Computed values

Crystal; Symmetry; Case; Theory; Remark; Atomic volume [Å³/atom]; measured
A15 Cr3Rh; -; (001)-plane biaxial strain: +0.5%; HISS; -; 12.0; -
InB6As3Sb4; R3m, #160; -; DFT (PBEsol); -; 18.0; -
MoCo4Al5; P4/mmm, #123; (001)-plane biaxial strain: -1.2%; PET-OMat-S (machine-learned potential); -; 12.2; -
Mo3Au2; I4/mmm, #139; -; MS-B86bl; -; 16.1; -
CoAg2Cu2; I4/mmm, #139; (001)-plane biaxial strain: +1%; EAM (force field); -; 14.2; -
Sc2TaN3O; Immm, #71; -; MACE-MPA-0 (machine-learned potential); -; 12.8; -
CuAl; Pm-3m, #221; -; DFT (PBEsol); -; 12.8; CuAl (C2/m): volume 14.03 Å³/atom (diffraction)
PdNiCuSn; Pmmm, #47; -; HSE06 hybrid DFT; -; 14.3; -
BaCaAg2As2; P-3m1, #164; -; BEEF-vdW; -; 26.0; -
ferrous sulfide; P63/mmc, #194; -; r2SCAN meta-GGA; -; 12.2; FeS (P-62c): volume 15.11 Å³/atom (diffraction)
rock salt zinc polonide; -; -; PBEsol+SOC; -; 25.5; ZnPo (F-43m): volume 31.39 Å³/atom (diffraction)
thiourea (CH4N2S); Pnma, #62; external pressure of 4.5 GPa; DFT-LDA; -; 7.9; CH4N2S (Pnma) at ambient pressure: volume 11.27 Å³/atom (diffraction)
V6CuCo; Pm-3; -; SevenNet-l3i5 (machine-learned potential); -; 12.7; -
cinnabar (mercuric sulfide); -; -; DFT-LDA; -; 22.0; volume 23.55 Å³/atom (diffraction)
Nb2MoO6; P3, #143; -; PET-OMAD-S (machine-learned potential); -; 11.2; -
Sb2Te3; P-3m1; +3% uniaxial strain along [1-100]; SCAN+rVV10; -; 33.7; unstrained Sb2Te3 (R-3m): volume 31.24 Å³/atom (diffraction)
SrCoCuGa2; P4/mmm, #123; -; MACE-MPA-0 (machine-learned potential); -; 19.9; -
Sc4P3S; Cmmm, #65; (100)-plane biaxial strain: -0.8%; SevenNet-0 (machine-learned potential); -; 18.4; -
germanium monoselenide; P63/mmc, #194; -; DFT-LDA; -; 21.2; GeSe (Pnma): volume 22.57 Å³/atom (diffraction)
BaCaIn2Bi4; Imma, #74; -; PET-OMAD-S (machine-learned potential); -; 30.6; -
A15 V3Co; -; -; HSE06 hybrid DFT; -; 12.1; -
C6H6N2O4S; Cc, #9; -; SevenNet-0+D3(BJ) (machine-learned potential); -; 10.3; volume 10.65 Å³/atom (291 K, diffraction)
LaPtPO; P4/nmm, #129; -; MACE-MPA-0 (machine-learned potential); doubtful: it relaxed to a cell whose proportions differ from the given one's by over 8%; 17.8; -
ordered Ba0.25Ca0.75S; Cmmm, #65; Cmmm-ordered; r2SCAN meta-GGA; -; 25.7; -
TiMo3; Fm-3m, #225; (111)-plane biaxial strain: +2%; MACE-MPA-0 (machine-learned potential); -; 16.1; -
V5Ru3; P4/mmm, #123; (001)-plane biaxial strain: +2.25%; DFT (PBEsol); -; 13.3; -
BaSrScRuO6; F-43m, #216; -; HSE06 hybrid DFT; not the ground state; 13.0; -
Fe8Co3Pt2Ni3; Amm2, #38; (100)-plane biaxial strain: -0.8%; EAM (force field); -; 11.5; -
FeCo2Ir2ZnGa2; P4mm, #99; -; HSE06 hybrid DFT; -; 13.0; -
Zn4PbTe5; R-3m, #166; -; PET-OMat-S (machine-learned potential); -; 26.2; -
WTeO6; P6/mmm, #191; -; r2SCAN meta-GGA; -; 14.6; -
chalcopyrite CdSnAs2; I-42d; +1.5% biaxial strain in the (110) plane; DFT (PBEsol); -; 28.5; -